Computed values

Sc$_2$SbSe (P-6m2), As$_{\mathrm{Sb}}$, 1/12 substitution | r2SCAN | lattice constant a 4.002 Å | lattice constant c 6.698 Å | mean distance from the doped site to its 6 nearest neighbours 2.757 Å | change in volume per atom -0.794 %
SrCuGe (P2$_1$3) | PBEsol | lattice constant a 6.473 Å | density 5.480 g/cm³ | mean distance to the nearest neighbour 2.636 Å | shortest distance between two atoms 2.351 Å
TiRu$_5$Si$_4$ (P4/mmm), Bi$_{\mathrm{Si}}$ (site 2 of 2), 1/16 substitution | r2SCAN | lattice constant a 2.976 Å | lattice constant c 14.79 Å | mean distance from the doped site to its 8 nearest neighbours 2.664 Å | change in volume per atom 2.737 %
Cd$_2$HgSeTe$_2$ (Cm) | r2SCAN | lattice constant a 15.06 Å | lattice constant b 4.552 Å | lattice constant c 6.404 Å
Mg5Zn3O8 (R-3m), Al substituting for Mg (site 1 of 3), 20% Al | r2SCAN | lattice constant a 3.025 Å | lattice constant c 59.53 Å | mean distance from the doped site to its 6 nearest neighbours 2.029 Å | change in volume per atom 3.925 %
Cr4AgZnSe8 (I-4m2), Br substituting for Se (next to 1 Ag and 3 Cr), 1 in 16 | r2SCAN | lattice constant a 7.524 Å | lattice constant c 10.65 Å | mean distance from the doped site to its 4 nearest neighbours 2.660 Å | change in volume per atom 1.024 %
InGa$_2$As$_3$ (P1) | r2SCAN | lattice constant a 5.814 Å | lattice constant b 7.101 Å | lattice constant c 8.220 Å
CeNiZn (P-62m) | PBEsol | lattice constant a 6.864 Å | lattice constant c 3.845 Å | density 8.389 g/cm³ | mean distance to the nearest neighbour 2.652 Å | shortest distance between two atoms 2.506 Å [experimental value: a = 7.141, c = 3.888 Å]